Computed values

Ag2Cu2TeO6 in C2/m
functional: PBE0
remark: doubtful: the step to a band edge, which was taken from another method's bands, may not hold here
theoretical smallest direct gap: 2.946 eV

ordered W₀.₅Mo₀.₅Se₂, nanosheet, biaxially strained in plane by +2%
functional: DFT (LDA)
theoretical band gap: 1.32 eV

AuCu₃Sn₄ in No. 10, biaxially strained by +1.6% in the (001) plane
functional: DFT-PBE
lattice constant a: 5.306 Å
lattice constant b: 4.346 Å
lattice constant c: 7.208 Å
density: 8.616 g/cm³
mean distance to the nearest neighbour: 2.689 Å
shortest distance from Au to its first shell of neighbours: 2.653 Å

CuCr₂S₂Te₂ in No. 8, biaxially strained by -0.75% in the (100) plane
functional: DFT-PBEsol
density of states within about 0.4 eV of the Fermi level: 0.341 states/eV per atom
spin polarisation near the Fermi level: 38.21 %
largest spin moment on one atom: 2.823 μB
energy relative to the unstrained cell: 0.872 meV/atom
mean in-plane stress, positive in tension: -0.884 GPa

TiNiTl in No. 189
functional: SevenNet-0 (machine-learned potential)
remark: doubtful: it relaxed to a cell whose proportions differ from the given one's by over 8%
energy of formation: -0.02 eV/atom

VW₂N₃ in No. 187
functional: DFT-PBEsol
energy of formation: -0.68 eV/atom

Cd₂Zn₃S₄Se in No. 160
functional: Stillinger-Weber (force field)
lowest optical phonon at the zone centre (negative if imaginary): 48.06 cm⁻¹

Ca₂Cr₂O₅ in No. 55
functional: DFT-PBEsol
remark: not the ground state
volume: 11.4 Å³/atom

high-temperature clinoenstatite (MgSiO₃) in No. 15, biaxially strained by -1% in the (010) plane
functional: PET-OMat-S (machine-learned potential)
volume: 10.4 Å³/atom
expt.: unstrained MgSiO3 (Pbca): volume 10.42 Å³/atom (diffraction)

TaW₂MoSe₈ in No. 25, biaxially strained by -1% in the (010) plane
functional: PBE+D3(BJ)
volume: 19.8 Å³/atom

rock-salt CeTe, biaxially strained by +0.75% in the (001) plane
functional: DFT-PBEsol
density of states within about 0.2 eV of the Fermi level: 3.925 states/eV per atom
mean Fermi velocity: 0.977 10⁵ m/s
spin polarisation near the Fermi level: 75.54 %
largest spin moment on one atom: 0.817 μB
energy relative to the unstrained cell: 1.858 meV/atom
mean in-plane stress, positive in tension: 1.209 GPa
expt.: unstrained CeTe (Fm-3m): ordered moment 0.3 μB (for Ce)

Hf₂SiN₄ in No. 9
functional: MACE-MPA-0 (machine-learned potential)
bulk modulus: 149 GPa

KNaAl₂Te₄ in No. 97
functional: vdW-DF-cx
volume: 30.4 Å³/atom

sidorenkite (Na₃MnCPO₇)
functional: DFT-PBEsol
largest spin moment on one atom: 4.375 μB

CdI2-type TiTe₂, -2.4% biaxial strain parallel to (0001), zero out-of-plane strain
functional: DFT (LDA)
density of states within about 0.2 eV of the Fermi level: 0.501 states/eV per atom
mean Fermi velocity: 4.488 10⁵ m/s

ScGe₂SbTe₅ in No. 156, biaxially strained by -1% in the (0001) plane
functional: rev-vdW-DF2
lattice constant a: 4.174 Å
lattice constant c: 17.18 Å
density: 6.086 g/cm³
mean distance to the nearest neighbour: 2.919 Å
shortest distance from Ge to its first shell of neighbours: 2.891 Å
longest distance from Ge to its first shell of neighbours: 3.087 Å

LiBr, sheet
functional: DFT-PBEsol
mean in-plane Young's modulus of the sheet: 9.85 N/m

La7Pt3 in P63mc
functional: DFT-PBE
volume: 30.8 Å³/atom

rhombohedral AlF₃
functional: DFT-PBEsol
volume: 11.2 Å³/atom
expt.: volume 10.90 Å³/atom (diffraction)

NbSiC₂ in No. 156, biaxially strained by +2.4% in the (112̄0) plane
functional: PET-OMat-S (machine-learned potential)
volume: 12.9 Å³/atom

In₂Sc₃Al₃N₈ in No. 6, with the lattice vectors of In₂Ga₃Al₃N₈
functional: DFT-PBE
hole mass (harmonic mean over directions): 0.693 m_e

AgCuAl₂ in No. 8, -0.8% [001] uniaxial strain
functional: DFT-PBE
lattice constant a: 9.078 Å
lattice constant b: 3.032 Å
lattice constant c: 4.545 Å
density: 6.091 g/cm³
mean distance to the nearest neighbour: 2.659 Å
shortest distance from Ag to its first shell of neighbours: 2.652 Å

Pb3Ti2SnO9 in P4mm, +1.5% biaxial strain in the (001) plane, other dimensions held
functional: DFT-PBEsol
mean distance to the nearest neighbour: 2.061 Å
shortest distance from Sn to its first shell of neighbours: 1.993 Å
longest distance from Sn to its first shell of neighbours: 2.051 Å

NiCu₂ in No. 12
functional: DFT-PBE
mean distance from the Ni site to its 12 nearest neighbours: 2.535 Å

Au₂GaAlS₄ in No. 82, P = 1.5 GPa
functional: DFT-PBE
theoretical smallest direct gap: 0.365 eV

rock-salt GaN in No. 225, biaxially strained by -4.5% in the (001) plane
functional: PBE+D2
energy relative to the unstrained cell: 48.72 meV/atom
mean in-plane stress, positive in tension: -20.18 GPa

MnS in P4/nmm, at 2 GPa
functional: LAK
density of states within about 0.2 eV of the Fermi level: 0.549 states/eV per atom
mean Fermi velocity: 3.125 10⁵ m/s
spin polarisation near the Fermi level: -20.23 %
largest spin moment on one atom: 1.704 μB
expt.: MnS (α, Fm-3m) at ambient pressure: ordered moment 5 μB (for Mn, low temperature, neutron diffraction)

Ti3AlN in Pm-3m
functional: PET-OMat-S (machine-learned potential)
energy of formation: -0.98 eV/atom

YSc₂Al₃N₆ in No. 12
functional: DFT-PBEsol
mean electron mass: 0.35 m_e

AgAlTe₂ in No. 164, biaxially strained by +3% in the (0001) plane
functional: DFT-PBE
strain normal to the (0001) plane: -3.010 %

MnPbF₆ in No. 123, with the lattice vectors of HgPbF₆
functional: DFT-PBE
net moment: 0.46 μB/atom

AgTe2Se in I4/mmm, -1.5% uniaxial strain along [001]
functional: DFT-PBEsol
lowest optical phonon at the zone centre (negative if imaginary): 31.85 cm⁻¹